diamond cubic silicon [Fd-3m] by B1WC => theoretical widest gap near the Fermi level 1.385 eV, theoretical gap between filled and empty levels 1.385 eV; vs measured: band gap 1.12 eV (diamond cubic, 300 K, absorptance spectroscopy with Tauc analysis)
TaNb5P6 [C2], Sb_P defect (site 1 of 4), substitution level 1/18 by DFT (r2SCAN) => lattice constant a 4.751 Å, lattice constant b 11.50 Å, lattice constant c 7.498 Å, mean distance from the doped site to its 6 nearest neighbours 2.679 Å, change in volume per atom 1.828 %
CaPd4Bi2 [P42/mnm], Sr_Ca defect, substitution level 1/4 by hybrid DFT (HSE06) (remark: doubtful: it includes the strain energy of another functional's geometry) => substitution energy -0.1 eV
YCo2BGe [I4mm] by DFT (PBEsol) => bulk modulus 145 GPa